Ag2Cd [Immm, orthorhombic]; optB88-vdW (remark: doubtful: it includes the strain energy of another functional's geometry); formation energy from the elements: -0.05 eV atom⁻¹
SnGeO4 [Pmmm, orthorhombic]; DFT-PBEsol; formation energy from the elements: -1.70 eV atom⁻¹
Be3CdS3Se [R3m]; PET-OMat-S (machine-learned potential); formation energy from the elements: -0.78 eV atom⁻¹
FeSi-type chromium monosilicide; MACE-MPA-0 (machine-learned potential); formation energy from the elements: -0.31 eV atom⁻¹ [experimental value: formation enthalpy -53.3 kJ/mol (298 K, Knudsen effusion mass spectrometry)]
TlAlPAs [Pm, monoclinic]; DFT (LDA) (remark: doubtful: it includes the strain energy of another functional's geometry); formation energy from the elements: -0.14 eV atom⁻¹
La2Ni2In [P4/mbm, tetragonal]; DFT-PBEsol; formation energy from the elements: -0.43 eV atom⁻¹
In2ScN3 [Cmc2_1, orthorhombic]; MACE-MPA-0 (machine-learned potential); formation energy from the elements: -0.53 eV atom⁻¹
Mg2PCl [P-6m2, hexagonal]; DFT (LDA) (remark: doubtful: it includes the strain energy of another functional's geometry); formation energy from the elements: -0.95 eV atom⁻¹
MgZrSb2 [R-3m, rhombohedral]; DFT-PBE; formation energy from the elements: -0.41 eV atom⁻¹
ZrSi2N4 [P21/m]; PET-OMAD-S (machine-learned potential); formation energy from the elements: -1.24 eV atom⁻¹
Pd4Ni2Ge3 [Amm2, orthorhombic]; MACE-MPA-0 (machine-learned potential); formation energy from the elements: -0.47 eV atom⁻¹
Na3LiNb4O12 [C2, monoclinic]; SCAN (remark: doubtful: it includes the strain energy of another functional's geometry); formation energy from the elements: -2.64 eV atom⁻¹
2H-molybdenum ditelluride [P6_3/mmc, hexagonal], nanosheet, 1 layer; rev-vdW-DF2; formation energy from the elements: -0.17 eV atom⁻¹
ruthenium dioxide (RuO2) [Pa-3, cubic]; DFT-PBE (remark: doubtful: it includes the strain energy of another functional's geometry); formation energy from the elements: -0.98 eV atom⁻¹ [experimental value: RuO2 (P42/mnm): formation enthalpy -305.1 kJ/mol (298 K, Kubaschewski thermochemical tables)]
Ru2Rh [C2/c, monoclinic]; PET-MAD-S 1.6 (machine-learned potential); formation energy from the elements: 0.01 eV atom⁻¹
ScNi6C2TeS [Pm, monoclinic]; DFT-PBE (remark: doubtful: it includes the strain energy of another functional's geometry); formation energy from the elements: -0.12 eV atom⁻¹